PBE run on cubic CsCdCl3 (space group Pm-3m) finished: atomic volume = 30.2 Å^3/atom [measured: volume = 28.12 Å³/atom (diffraction)]
MACE-MPA-0+D3(BJ) (machine-learned potential) run on orthorhombic GeSi2O6 (space group C222, No. 21), under biaxial strain of -1.5% in the (001) plane finished: atomic volume = 14.5 Å^3/atom
MACE-MPA-0 (machine-learned potential) run on monoclinic YGa2AlP4 (space group Pm, No. 6) finished: atomic volume = 23.0 Å^3/atom
PBE run on ZnWO4 (space group P2/c) finished: atomic volume = 11.4 Å^3/atom [measured: volume = 11.03 Å³/atom (diffraction)]
SevenNet-0+D3(BJ) (machine-learned potential) run on trigonal MgSiNSb (space group P3m1, No. 156), +2% uniaxial strain parallel to [0001] (remark: doubtful: it relaxed to a cell whose proportions differ from the given one's by over 8%) finished: atomic volume = 18.7 Å^3/atom
r2SCAN run on tetragonal GeIn2S2Te2 (space group I-4m2, No. 119) finished: atomic volume = 26.6 Å^3/atom
PBEsol run on hexagonal NaBeAs (space group P6_3/mmc, No. 194) finished: atomic volume = 18.2 Å^3/atom [measured: volume = 18.85 Å³/atom (diffraction)]
PET-OMat-S (machine-learned potential) run on wurtzite CdO finished: atomic volume = 17.1 Å^3/atom [measured: CdO (Fm-3m): volume = 12.94 Å³/atom (diffraction)]
PBEsol run on NbBi2O6 (space group Pbca) finished: atomic volume = 13.5 Å^3/atom [measured: volume = 13.63 Å³/atom (295 K, diffraction)]
PBE run on orthorhombic ordered Si1.5Ge0.5C (space group Imm2, No. 44), under biaxial strain of -3% in the (001) plane finished: atomic volume = 12.9 Å^3/atom
PBE run on ε-HfH2 (space group I4/mmm) finished: atomic volume = 8.7 Å^3/atom [measured: volume = 8.79 Å³/atom (diffraction)]
PW91 run on CsCl-type CsH (space group Pm-3m) finished: atomic volume = 28.1 Å^3/atom [measured: CsH (Fm-3m): volume = 32.40 Å³/atom (diffraction)]
PET-OMAD-S (machine-learned potential) run on TaNbMo2 (space group P2/m) finished: atomic volume = 16.3 Å^3/atom
PBEsol run on tetragonal Sr3TiMoO7 (space group I4mm, No. 107), -1.6% uniaxial strain parallel to [100] finished: atomic volume = 12.9 Å^3/atom
MACE-MPA-0 (machine-learned potential) run on monoclinic ordered Ga0.75Al0.25P (space group Cm, No. 8), under biaxial strain of -1.5% in the (001) plane finished: atomic volume = 20.6 Å^3/atom
rigid-ion Morse (force field) run on SnSi3O8 (space group P2/m) finished: atomic volume = 9.2 Å^3/atom
PBEsol run on trigonal HfZrTiN3 (space group P3m1, No. 156) finished: atomic volume = 10.8 Å^3/atom
PBE run on cubic AlSb (space group F-43m, No. 216) finished: atomic volume = 30.4 Å^3/atom [measured: volume = 28.86 Å³/atom (diffraction)]
Stillinger-Weber (force field) run on hexagonal CdS, -1.2% uniaxial strain parallel to [0001] finished: atomic volume = 24.7 Å^3/atom [measured: unstrained CdS (P63mc): volume = 25.12 Å³/atom (diffraction)]
BLYP+D3 run on rutile-type SiO2, at 8 GPa finished: atomic volume = 7.9 Å^3/atom [measured: SiO2 (P42/mnm) at ambient pressure: volume = 7.77 Å³/atom (diffraction)]
PBE run on triclinic Sn3Si2GeS12 (space group P1, No. 1) finished: atomic volume = 26.2 Å^3/atom
PBEsol run on orthorhombic In3GaPSb3 (space group Pmm2, No. 25), under biaxial strain of +0.75% in the (001) plane finished: atomic volume = 30.9 Å^3/atom
PBEsol run on tetragonal Fe2PtPd (space group P4/mmm, No. 123), under biaxial strain of -1% in the (100) plane finished: atomic volume = 13.2 Å^3/atom
PBEsol run on tetragonal SnPb2CGe2 (space group I-4m2, No. 119) finished: atomic volume = 25.9 Å^3/atom